Computed values

PBEsol predicts that wurtzite AlN (uniaxial strain ∥ [11-20]: +0.75%) has a mean atomic volume of 10.5 Å³ per atom. Measurements on unstrained AlN (P63mc) find a volume of 10.43 Å³/atom (diffraction).